AuCu3-type LaPb3 | PBEsol (remark: doubtful: the k-mesh, or the interpolation on it, may be too coarse) | density of states within about 0.2 eV of the Fermi energy: 0.699 states/eV per atom | average band velocity magnitude at E_F: 4.961 10⁵ m/s
Sc3In2Al3N8 [Cm], +0.75% biaxial strain in the (010) plane | PBE (remark: doubtful) | CBM effective mass: 1.56 m0
Ca6ZrO8 [Fm-3m] | HSE06@PBE | calculated E_g (direct): 6.040 eV
NbMn2Al [Fm-3m] | PBE | atomic volume: 13.5 Å³ per atom
LaLuAl2O6 [R3], +1% biaxial strain in the (0001) plane | PBE | hole conductivity effective mass (directional harmonic mean): 0.972 m0 | energy difference ΔE with respect to the unstrained lattice: 2.707 meV atom⁻¹ | average in-plane stress (tensile positive): 4.263 GPa
V2AsPO8 [I-4], on the lattice of Al2AsPO8 | LDA+U | highest spin magnetic moment among all atomic sites: 1.827 Bohr magnetons
TiNb5N6 [P-6m2] | PET-MAD-S 1.6 (machine-learned potential) | formation energy per atom: -1.44 eV/atom
Mg2VO4 [Fd-3m], spins ferromagnetic | r2SCAN | spin polarization around the Fermi energy: 100 % | highest spin magnetic moment among all atomic sites: 1.023 Bohr magnetons
bulk Janus 3R-MoSSe, +3% uniaxial strain along [11-20] | GW (G0W0@PBE) | calculated E_g: 0.97 eV; vs expt.: MoSSe (P3m1): optical gap 1.78 eV (film, 1 layer, 0 K, photoluminescence of the neutral exciton)
Cd4S3Se [Pmm2], +1.6% biaxial strain in the (001) plane | Stillinger-Weber (force field) | lowest optical-branch frequency at the BZ center (negative for an imaginary mode): 86.04 cm^-1
TlGaF4 [I-4m2] | PBE | atomic volume: 19.2 Å³ per atom
W2MoSi6 [C222], -0.5% uniaxial strain along [001] | HSE06 (remark: doubtful: it includes the strain energy of another functional's geometry) | energy difference ΔE with respect to the unstrained lattice: -0.533 meV atom⁻¹
MoReTe4 [Cm], -1% uniaxial strain along [010] | PBE+D3(BJ) | cell length a: 14.31 Å | b: 3.355 Å | lattice parameter c: 6.211 Å | crystallographic density D_x: 8.971 g/cm^3 | mean nearest-neighbour distance: 2.690 Å | shortest Re–neighbor distance in the first coordination shell: 2.654 Å
Pb2TaTiO6 [Fm-3m] | PBE (remark: doubtful: it includes the strain energy of another functional's geometry) | formation energy per atom: -2.16 eV/atom
NiAs-type MnSe [P63/mmc], -2% biaxial strain in the (0001) plane | PBE | lowest optical-branch frequency at the BZ center (negative for an imaginary mode): 96.02 cm^-1
CoNi2Cu4 [Imm2] | EAM (force field) | B_0: 138 GPa
fcc gold | PBEsol | B_0: 174 GPa; vs expt.: bulk modulus 166 GPa (298 K)
MgZnSc4O8 [F-43m], -1.2% uniaxial strain along [001] | rigid-ion Morse (force field) | energy difference ΔE with respect to the unstrained lattice: 0.836 meV atom⁻¹ | uniaxial stress (+ tensile, − compressive): -1.841 GPa
Cs5Cl3Br2 [Cmmm], +2% uniaxial strain along [010] | PBEsol | CBM effective mass: 0.32 m0
LaYAl2O6 [I-42m] | r2SCAN | formation energy per atom: -3.60 eV/atom
WZrSeTe3 [P3m1] | WC | calculated E_g: 0.00 eV
CdZnTe2 [P-3m1] | r2SCAN+rVV10 | CBM effective mass: 0.15 m0
spinel Y2CdS4, at 0.5 GPa | r2SCAN+D3(BJ)-ATM | lowest optical-branch frequency at the BZ center (negative for an imaginary mode): 57.90 cm^-1 | average high-frequency dielectric constant: 5.561 | zero-frequency electronic refractive index (directional average): 2.358 | birefringence (n_e − n_o): 0.000
Pb4C3Ge [P-4m2], +1% biaxial strain in the (001) plane | r2SCAN | atomic volume: 22.0 Å³ per atom